SrRhIrGe2 [I-4m2, #119] / PET-MAD-S 1.6 (machine-learned potential) / atomic volume: 19.2 Å3/atom
niobium(IV) telluride (NbTe2) [P-6m2, #187], -1% uniaxial strain along [1-100] / HSE06+D3(BJ) / calculated energy gap: 0.00 eV [experimental value: unstrained NbTe2 (C2/m): band gap 0 eV (a metal, no gap)]
AuInGeSe4 [I-4, #82] / GAM / lowest zone-centre optic mode frequency (negative when imaginary): 15.73 cm^-1
Al3AuO6 [P-1, #2] / r2SCAN / atomic volume: 10.0 Å3/atom
Be5Fe [F-43m, #216] / PBEsol+DMFT (remark: doubtful: differences from other cells or methods may come from unequal k-meshes, smearings or other settings) / quasiparticle mass enhancement: 1.772
TiNbMo3Al3 [Pmm2], +1.5% shear strain between [100] and [001] / r2SCAN / mean distance to the closest neighbouring atom: 2.691 Å / d_min(Mo–first shell): 2.654 Å / longest Mo bond length in the first coordination shell: 3.382 Å
Mn5Ga6 [Immm, #71] / r2SCAN / electronic density of states near the Fermi level (within about 0.4 eV): 0.475 states/eV per atom / spin polarisation in the vicinity of the Fermi level: -25.61 % / maximum atom-resolved spin moment: 3.443 μB
RuCoAg2Al6 [P3m1], -1.2% biaxial strain in the (10-10) plane / r2SCAN / calculated energy gap: 0.00 eV
K2Na2PoS [P4/nmm] / PBEsol / mass per unit volume: 3.276 g/cm^3 / mean distance to the closest neighbouring atom: 3.087 Å / lattice constant a: 4.862 Å / c lattice constant: 15.66 Å / average of the 9 shortest interatomic distances from the S site: 3.187 Å
Li2Ba7Cd2P12O40 [P-1] / MS-PBEl (remark: doubtful: it includes the strain energy of another functional's geometry) / ΔEf: -2.51 eV atom⁻¹
CdSc2SiO6 [R3, #146] / TPSS (remark: doubtful: it includes the strain energy of another functional's geometry) / ΔEf: -2.77 eV atom⁻¹
ZrMo2Se4Te2 [Cm], -1.5% biaxial strain in the (010) plane / HISS+SOC / calculated minimum direct band gap: 0.669 eV
Cs3AsO2S2 [Imm2, #44] / PBEsol / mass per unit volume: 3.787 g/cm^3 / mean distance to the closest neighbouring atom: 2.361 Å / lattice constant a: 6.815 Å / unit-cell edge length b: 10.40 Å / c lattice constant: 7.052 Å / average of the 2 shortest interatomic distances from the As site: 1.714 Å
MgMoN2 [P6_3/mmc, #194], -0.5% uniaxial strain along [11-20] / GLLB-SC / calculated minimum direct band gap: 2.043 eV
CuAgGa2S3Te [Cm, #8] / PBEsol / ΔEf: -0.43 eV atom⁻¹
Re3Ir [Pm-3m, #221], +2% biaxial strain in the (001) plane / HSE06 / atomic volume: 14.5 Å3/atom
Pt3Ag2Cu2 [I4mm] / PBEsol / calculated energy gap: 0.00 eV
vacancy-ordered double perovskite Rb2SeBr6 [Fm-3m, #225] / LAK / electron band mass: 0.41 m_e
AgCuAlInTe4 [I-4] / PBEsol / atomic volume: 29.6 Å3/atom
Cd3Hg2SeTe4 [R3m, #160] / SevenNet-0 (machine-learned potential) / elastic constant C44: 8.42 GPa / VRH Poisson's ratio: 0.373 / longitudinal acoustic velocity (polycrystalline average): 2.779 km/s / shear sound speed (polycrystalline): 1.249 km/s / elastic-constant Debye temperature TD: 127.8 K
In2Al5As6Sb [R3m, #160], +0.75% uniaxial strain along [1-100] / PBEsol / atomic volume: 25.2 Å3/atom
In2MoO6 [I-42m, #121] / PBEsol / bulk modulus B: 146 GPa
silver gallium disulfide (AgGaS2) [P3m1, #156], -3% uniaxial strain along [11-20] / r2SCAN (remark: doubtful: the cells may differ in a second way, such as a distortion that only some of them made, so their differences needn't come from the stated change) / electron band mass: 0.50 m_e
Sn3CGe2 [Imm2, #44], at 6 GPa / r2SCAN / atomic volume: 22.3 Å3/atom